Computed values

[PET-MAD-S 1.6 (machine-learned potential)] In4AlGa3As4Sb4 (R3m): second-order elastic constant C44 = 24.16 GPa, highest Gamma-point phonon wavenumber of the calculated cell = 344.2 1/cm, InGaAsSb–InAlAsSb mixing energy (R3m endmembers as reference) = 1.042 meV/atom
[SevenNet-0 (machine-learned potential)] TiZrCN (P4mm): second-order elastic constant C44 = 105.0 GPa, Hill-averaged Poisson ratio = 0.271 [experiment: TiZrCN (alloy, Fm-3m): Poisson's ratio 0.21 (sound velocity)]
[r2SCAN] matlockite-type CaFCl: second-order elastic constant C44 = 33.28 GPa, Hill-averaged Poisson ratio = 0.280, longitudinal sound velocity vl (polycrystalline) = 5.555 km/s, polycrystalline transverse sound velocity = 3.069 km/s, θD^el = 394.9 K
[PET-MAD-S 1.6 (machine-learned potential)] LaB5C (P4mm): second-order elastic constant C44 = 86.66 GPa